crystal & symmetry & system & functional & average volume per atom [Å³/atom] & observed \\
\hline
ZnGeN$_2$ & Ima2, no. 46 & under 5 GPa pressure & GGA-PBEsol & 12.5 & ZnGeN2 (Pna21) at ambient pressure: volume = 11.40 Å³/atom (diffraction) \\
Ba2TiPbO6 & P4/mmm & - & GGA-PBEsol & 14.1 & - \\
MnFePt$_6$ & P4/mmm, no. 123 & - & GGA-PBE & 15.0 & - \\
Zn$_3$S$_2$Se & P3m1, no. 156 & ordering with P3m1 symmetry, 33% of pairs unlike & PET-OMat-S (machine-learned potential) & 21.3 & - \\
Co$_3$NiSi$_8$ & R$\bar{3}$m, no. 166 & under 20 GPa pressure & GGA-PBE & 11.8 & - \\
CuPt-ordered InGaAs2 & R3m & - & GGA-PBE & 26.7 & - \\
Rb$_2$PbCl$_6$ & Fm$\bar{3}$m, no. 225 & - & r²SCAN & 30.1 & volume = 29.43 Å³/atom (diffraction) \\
PtCdPb & P$\bar{4}$2m, no. 111 & - & SevenNet-l3i5 (machine-learned potential) & 24.7 & - \\
Pb$_2$Zr$_2$N$_3$F$_3$ & Pmmm, no. 47 & - & DFT-LDA & 14.4 & - \\
Sr$_2$HfSnO$_6$ & P4/mmm, no. 123 & under 12 GPa pressure & DFT-LDA & 12.5 & - \\
RuCoNi & C2/m & +1.5% uniaxial strain along [010] & GGA-PBEsol & 11.5 & - \\
TiMoCo & Ima2, no. 46 & - & PET-OMat-S (machine-learned potential) & 14.2 & - \\